Computed values

When SnGe (space group P-3m1) is calculated with PBEsol, the elastic constant C13 is 31.23 GPa, the elastic constant C33 is 102.7 GPa, the elastic constant C44 is 21.09 GPa, the Poisson's ratio (Hill) is 0.313, the estimated Vickers hardness (empirical correlation) is 3.179 GPa and the polycrystalline longitudinal sound velocity is 3.732 km s⁻¹.

Experiment gives ZnS (P63mc) a C13 of 50.9 GPa, a C33 of 140.8 GPa, a C44 of 28.6 GPa and a Poisson's ratio of 0.31 (single crystal). Experiment gives ZnS (sphalerite, F-43m) a longitudinal speed of sound of 5.38 km/s (isotropic polycrystal average) and a transverse speed of sound of 2.56 km/s (mean value for mineral). We ran PBEsol on 2H-ZnS and found that its elastic constant C13 is 46.74 GPa, its elastic constant C33 is 148.0 GPa, its elastic constant C44 is 28.34 GPa, its Poisson's ratio (Hill) is 0.312, its polycrystalline longitudinal sound velocity is 5.424 km s⁻¹ and its vt (polycrystal) is 2.835 km s⁻¹.

When MgBeSe2 (space group P3m1) is calculated with PBEsol, the elastic constant C13 is 36.09 GPa, the elastic constant C33 is 130.0 GPa, the elastic constant C44 is 16.47 GPa, the Poisson's ratio (Hill) is 0.325, the polycrystalline longitudinal sound velocity is 4.886 km s⁻¹ and the vt (polycrystal) is 2.489 km s⁻¹.

When Na3As-type Li3P is calculated with PBEsol, the elastic constant C13 is 3.60 GPa, the elastic constant C33 is 106.3 GPa, the elastic constant C44 is 25.54 GPa, the Poisson's ratio (Hill) is 0.164, the polycrystalline longitudinal sound velocity is 7.672 km s⁻¹ and the vt (polycrystal) is 4.865 km s⁻¹.

When TaNbC2 (space group P-4m2) is calculated with PBEsol, the elastic constant C13 is 182.2 GPa, the elastic constant C33 is 318.0 GPa, the elastic constant C44 is 79.98 GPa, the unscreened plasma energy averaged over polarisation directions is 5.650 eV, the in-plane Drude plasma frequency is 5.702 eV and the intraband plasma energy for polarisation parallel to the c axis is 5.545 eV.

We ran r2SCAN on AgCu2Al (space group P-3m1) and found that its elastic constant C13 is 84.11 GPa, its elastic constant C33 is 230.0 GPa, its elastic constant C44 is 43.26 GPa, its unscreened plasma energy averaged over polarisation directions is 7.135 eV, its in-plane Drude plasma frequency is 7.213 eV and its intraband plasma energy for polarisation parallel to the c axis is 6.976 eV.

When GeSiC2 (space group P-4m2) is calculated with PBEsol, the elastic constant C13 is 127.4 GPa, the elastic constant C33 is 351.1 GPa, the elastic constant C44 is 213.2 GPa, the Poisson's ratio (Hill) is 0.178, the estimated Vickers hardness (empirical correlation) is 25.26 GPa and the polycrystalline longitudinal sound velocity is 9.560 km s⁻¹.

We ran PBEsol on TiTaC2 (space group R-3m) and found that its elastic constant C13 is 170.4 GPa, its elastic constant C33 is 552.9 GPa, its elastic constant C44 is 240.1 GPa, its Poisson's ratio (Hill) is 0.205, its polycrystalline longitudinal sound velocity is 7.720 km s⁻¹ and its vt (polycrystal) is 4.704 km s⁻¹.